Within HSE06, S substituting for Te in CuSbTe (P213) (1 in 8) (remark: doubtful: it includes the strain energy of another functional's geometry) is found to have a substitution energy of 0.00 eV.
NiPt3S4 (nickel platinum sulfide) (Fmmm, no. 69) was studied in LDA (remark: doubtful: it includes the strain energy of another functional's geometry), where its energy of mixing from PtS and NiS in the P42/mmc structure equals 10.98 meV/atom.
A neutral missing zinc atom (V_Zn) in intermetallic YNiCuZn (R3m, no. 160) (32-atom supercell) was studied in HSE06, where its density of states within about 0.4 eV of the Fermi level equals 0.431 states/eV per atom.
Substitutional palladium on the ruthenium site (Pd_Ru) (next to 3 Ga, 5 Nb and 6 Ru) in intermetallic Nb3Ru4Ga (R-3m, no. 166) (25% Pd-doped) was studied in HISS, where its density of states within about 0.4 eV of the Fermi level equals 0.370 states/eV per atom.
When KLi6BiO6 (R-3m) is measured, a = 8.416, c = 7.294 Å (experiment). Within r²SCAN, KLi6BiO6 (potassium lithium bismuth oxide) (R-3m, no. 166) is found to have a lattice constant a of 8.401 Å and a lattice constant c of 7.282 Å.
Te substituting for As in MgSiPAs (I212121) (1 in 10) was studied in vdW-DF-cx (remark: doubtful: it includes the strain energy of another functional's geometry), where its substitution energy equals 1.12 eV.
Within MS0, a (100)-cut slab of Sc4TiAs5 (scandium titanium arsenide) (~8 Å thick ({310} of the parent cubic lattice)) is found to have a density of states within about 0.2 eV of the Fermi level of 0.385 states/eV per atom.
Within r²SCAN, substitutional cadmium on the gallium site (Cd_Ga) in CaRh2GaGe (calcium rhodium gallium germanide) (I4mm, no. 107) (substituted fraction x = 1/5) is found to have a density of states within about 0.4 eV of the Fermi level of 0.397 states/eV per atom.
Within LAK, a neutral Sn-on-Si antisite (site 2 of 4) in SnSiGe2 (Cm) (32-atom cell, from the pure elements) (remark: doubtful: it includes the strain energy of another functional's geometry) is found to have a formation energy of 0.40 eV.
Within revTPSS, substitutional indium on the lead site (In_Pb) in Ag5Pb2O6 (silver lead oxide) (P-31m, no. 162) (substituted fraction x = 1/4) is found to have a density of states within about 0.4 eV of the Fermi level of 0.072 states/eV per atom.
Within HSE06, a sheet of BiAsSe3 (R3m) (1 layer) is found to have a calculated band gap of 1.28 eV.
Within r²SCAN, a (0 0 1)-oriented surface of Cs2HgF4 (cesium mercury fluoride) (I4/mmm, no. 139) (21.4 Å thick film) is found to have a surface energy of 0.15 J/m².